DFT results

Compound & Space group & System & observed & Functional & Remark & Result \\
\hline
(111)-oriented molybdenum surface & Im-3m, No. 229 & d_slab = 5.4 Å & work function 4.3 eV (single crystal, (111) face, thermionic emission) & DFT-PBEsol & - & workfunction 4.10 eV \\
Al4Ba & I4/mmm, No. 139 & neutral Ba vacancy, 25-atom host supercell, Ba-rich regime & - & DFT-PBEsol & - & energy of formation 3.32 eV \\
MoSSe & Cm, No. 8 & - & - & r2SCAN+D3(BJ) & - & mean interlayer distance 6.352 Å \\
InAlPSb & R3m & (11-20) surface, 6.4 Å film & - & PET-OMat-S (machine-learned potential) & - & surface energy γ 0.55 J m-2 \\
(010)-oriented NiCoB surface & Ima2, No. 46 & d_slab = 9.8 Å & - & DFT-PBEsol & - & surface energy γ 3.24 J m-2 \\
GeBi4Te7 & P-3m1, No. 164 & neutral Ge self-interstitial, 36-atom supercell & undoped GeBi4Te7 (P-3m1): band gap 0.21 eV (powder, temperature dependence of resistivity in the intrinsic region) & DFT-HSE06 & - & calculated width of the largest electronic gap close to EF 0.594 eV; calculated E_LUMO − E_HOMO 0.000 eV; total spin moment per cell 0.000 μB; maximum site-projected spin moment 0.000 μB \\
1T-titanium disulfide & - & neutral S vacancy, 27-atom supercell & - & optB88-vdW & doubtful & DOS near EF (about ±0.4 eV) 0.363 states/eV per atom \\
BiSbSe3 & R3m, No. 160 & two-dimensional crystal, 2-layer slab & - & PBE+D3(BJ) & - & cleaving energy 0.41 J m-2 \\
(100)-oriented Ga3AsSb2 surface & Imm2, No. 44 & d_slab = 6.4 Å & - & DFT-PBE & - & valence band maximum below the vacuum level 4.75 eV \\
VSr2O4 & - & slab cut parallel to the (001) plane, film thickness ~13 Å & - & DFT-HSE06 & - & maximum site-projected spin moment 0.796 μB \\
Cd2ZnMg3S3Se3 & P31m, No. 157 & - & - & SevenNet-0 (machine-learned potential) & - & ΔEf -1.01 eV per atom \\
(110)-oriented cubic zinc sulfide surface & - & d_slab = 7.6 Å & - & PET-OMAD-S (machine-learned potential) & - & surface energy γ 0.50 J m-2 \\